Hf₂GaC [R3m] by PBEsol (remark: without LO-TO splitting) → highest zone-center phonon 616 cm⁻¹
RbFeCl₃ [Pm3̄m], -1.5% uniaxial strain along [001] by PBEsol → magnetic moment 0.00 μB per atom
La₂IrIn₈ [P4/mmm], +1% uniaxial strain along [110] by PBEsol → volume 24.6 Å³ per atom; vs experiment: unstrained La2IrIn8 (P4/mmm): volume = 24.79 Å³/atom (293 K, diffraction)
Cd₄HgZnTe₆ [P3m1], +1% uniaxial strain along [0001] by HSE06 → theoretical smallest direct gap 1.033 eV, energy relative to the unstrained cell 0.572 meV/atom, uniaxial stress, positive in tension 0.606 GPa
HfZn₃AlGa₂ [C2/c] by r²SCAN → formation energy -0.19 eV per atom
CaSnI₄ [C2/m] by rev-vdW-DF2 → hole mass (harmonic mean over directions) 0.614 m_e, shear modulus (Hill average) 7.51 GPa, Young's modulus (Hill average) 19.13 GPa, Poisson's ratio (Hill average) 0.273
Ca₂PtAu [Amm2], +2.4% uniaxial strain along [100], other dimensions held by r²SCAN+SOC → density of states within about 0.2 eV of the Fermi level 0.353 states/eV per atom, mean Fermi velocity 6.655 10⁵ m/s, energy relative to the unstrained cell 3.736 meV/atom, uniaxial stress, positive in tension 2.131 GPa
Co₂Sn₃ [P6₃/mmc] by PBEsol → formation energy -0.09 eV per atom
Co6Li2CdSi3 [Cmmm], on the lattice of Co6Zn2CdSi3 by r²SCAN → spin polarisation near the Fermi level -20.44 %, largest spin moment on one atom 0.443 μB
Fe₉Al₂Si [P3̄m1] by HSE06 → density of states within about 0.4 eV of the Fermi level 0.446 states/eV per atom, spin polarisation near the Fermi level -43.06 %, largest spin moment on one atom 2.998 μB
Mg₂SbN₃ [C2/c] by SevenNet-l3i5 (machine-learned potential) → bulk modulus 128 GPa
Mg2MnSe3 [Imm2] by PET-OMat-S (machine-learned potential) → shear modulus (Hill average) 13.58 GPa, Young's modulus (Hill average) 37.00 GPa, Poisson's ratio (Hill average) 0.362, longitudinal speed of sound in a polycrystal 4.202 km/s, transverse speed of sound in a polycrystal 1.953 km/s, elastic Debye temperature 219.7 K
CaLaNi₂Pb₂ [P3̄m1] by MACE-MPA-0 (machine-learned potential) → formation energy -0.33 eV per atom
aluminum (Al) [Pa3̄] by PBEsol → reflectance at 589 nm 94.41 %, refractive index at 589 nm 0.759, extinction coefficient at 589 nm 7.157, refractive index at 193 nm 0.087, extinction coefficient at 193 nm 2.159; vs experiment: Al (Fm-3m): refractive index = 1.24 (at 650 nm, bulk metal)
Mn₃Pd [I4/mmm], on the lattice of Mn3Co by PBEsol → mean distance to the nearest neighbour 2.408 Å, mean distance from the Pd site to its 12 nearest neighbours 2.432 Å
half-Heusler ZrPtPb by HSE06 → volume 22.2 Å³ per atom
Fe₂PbSi [P4/mmm] by MACE-MPA-0 (machine-learned potential) → lowest optical phonon at the zone centre (negative if imaginary) 42.60 cm⁻¹
Li₂SrCrO₄ [I4̄2m] by AM05+U → magnetic moment 0.25 μB per atom
MgHg₂Te₃ [Cmc2₁] by r²SCANh → theoretical band gap 1.18 eV
R-niobia, +1.5% biaxial strain in the (100) plane by LDA → electron effective mass 0.74 electron masses; vs experiment: Nb2O5 (α): electron mass = 4 m_e (oxygen-deficient, n-type, Seebeck effect)
Pt₃NiZn [Cmcm], no spin by r²SCAN → volume 13.9 Å³ per atom
IrRh₂Fe₃Co₂ [Fmmm] by r²SCAN → theoretical band gap 0.00 eV
CaCoNiGa₂ [P4₂/mmc], on the lattice of CaCoNiSi2 by HSE12 → density of states within about 0.2 eV of the Fermi level 0.339 states/eV per atom
SrPt₂PbGe [P4/nmm] by r²SCAN → volume 22.2 Å³ per atom